Computed values

Within PET-OMAD-S (machine-learned potential), Ge2In2STe4 (Cm) (remark: without LO-TO splitting) is found to have a highest Γ-point phonon frequency of 247 cm^-1. Within SevenNet-0+D3(BJ) (machine-learned potential), Mg3Sb2 (P-3m1) (-2% biaxial strain in the (10-10) plane) (remark: without LO-TO splitting) is found to have a highest Γ-point phonon frequency of 228 cm^-1. rhombohedral TiSiC₂ (R3m) ([0001] axis strained uniaxially by +1.6%) was studied in PET-OMAD-S (machine-learned potential) (remark: without LO-TO splitting), where its highest Γ-point phonon frequency equals 729 cm^-1. hexagonal LiNbO₂ (P6₃/mmc) (+2% (0001) biaxial strain) was studied in MACE-MPA-0 (machine-learned potential) (remark: without LO-TO splitting), where its highest Γ-point phonon frequency equals 511 cm^-1. SiSn (Fm-3m) was studied in MACE-MPA-0 (machine-learned potential) (remark: without LO-TO splitting), where its highest Γ-point phonon frequency equals 173 cm^-1. Within GFN1-xTB (tight binding), rhombohedral NbMoS₄ (R3m) (remark: without LO-TO splitting) is found to have a highest Γ-point phonon frequency of 393 cm^-1. InGa2Al2Sb5 (R3m) was studied in PET-OMat-S (machine-learned potential) (remark: without LO-TO splitting), where its highest Γ-point phonon frequency equals 310 cm^-1. Within PBE, SrSnO3 (Imma) (remark: without LO-TO splitting) is found to have a highest Γ-point phonon frequency of 694 cm^-1. Within PBEsol, B3 ZnO ([111] axis strained uniaxially by -1.5%) (remark: without LO-TO splitting) is found to have a highest Γ-point phonon frequency of 390 cm^-1. Experimentally, ZnO (P63mc) has a highest zone-centre phonon of 552 cm⁻¹ (the silent B1 mode, at 10 K, by inelastic neutron scattering, on a single crystal). In2PAs (P-4m2) (+3% biaxial strain in the (001) plane, other dimensions held) was studied in GFN1-xTB (tight binding) (remark: without LO-TO splitting), where its highest Γ-point phonon frequency equals 294 cm^-1. trigonal ordered In₀.₅Al₀.₅Sb (P3m1) (constrained to the GaAlSb₂ lattice) was studied in PET-OMAD-S (machine-learned potential) (remark: without LO-TO splitting), where its highest Γ-point phonon frequency equals 334 cm^-1. rock salt VC (under an applied pressure of 15 GPa) was studied in GFN1-xTB (tight binding) (remark: without LO-TO splitting), where its highest Γ-point phonon frequency equals 494 cm^-1. rhombohedral Tl₃AsSe₃ (R3m) (+2% (101̄0) biaxial strain) was studied in r2SCAN (remark: without LO-TO splitting), where its highest Γ-point phonon frequency equals 243 cm^-1. tetragonal Pt₂CuAl (P4/mmm) (uniaxial [001] strain of +3.6%, laterally clamped) was studied in LDA (remark: without LO-TO splitting), where its highest Γ-point phonon frequency equals 245 cm^-1. Within PET-OMAD-S (machine-learned potential), monoclinic NaTlSb₂Te₄ (C2/m) (remark: without LO-TO splitting) is found to have a highest Γ-point phonon frequency of 153 cm^-1. Within Stillinger-Weber (force field), a sheet of WMoTe4 (-1% biaxial strain in its plane) (remark: without LO-TO splitting) is found to have a highest Γ-point phonon frequency of 315 cm^-1. Within PET-MAD-S 1.6+D3(BJ) (machine-learned potential), trigonal PtS₂ (P3̄m1) (remark: doubtful: it relaxed to a cell whose proportions differ from the given one's by over 8%; without LO-TO splitting) is found to have a highest Γ-point phonon frequency of 352 cm^-1. As measured, PtS2 (P-3m1) has a highest zone-centre phonon of 343 cm⁻¹ (film, Raman). TaNbRu2 (P4/mmm) (-3.6% biaxial strain in the (001) plane) was studied in AM05 (remark: without LO-TO splitting), where its highest Γ-point phonon frequency equals 203 cm^-1. Within PBE, tetragonal HfNbSi₂O₈ (I4̄m2) (remark: without LO-TO splitting) is found to have a highest Γ-point phonon frequency of 1005 cm^-1. Within PBEsol, RbGeBrI2 (Cm) (remark: without LO-TO splitting) is found to have a highest Γ-point phonon frequency of 161 cm^-1. tetragonal ordered Cs₀.₅Rb₀.₅Au (P4/mmm) was studied in PET-OMat-S (machine-learned potential) (remark: without LO-TO splitting), where its highest Γ-point phonon frequency equals 80 cm^-1. Within r2SCAN, Al2AsN (P4/mmm) (-1.5% uniaxial strain along [100]) (remark: without LO-TO splitting) is found to have a highest Γ-point phonon frequency of 491 cm^-1. trigonal Sc₅NiN₆ (P3̄m1) was studied in PET-OMat-S (machine-learned potential) (remark: without LO-TO splitting), where its highest Γ-point phonon frequency equals 622 cm^-1. Within PBE+D3, Te-I ([11̄00] axis strained uniaxially by +1%) (remark: without LO-TO splitting) is found to have a highest Γ-point phonon frequency of 138 cm^-1. As measured, unstrained Te (crystalline tellurium, P3121) has a highest zone-centre phonon of 142 cm⁻¹ (Raman scattering).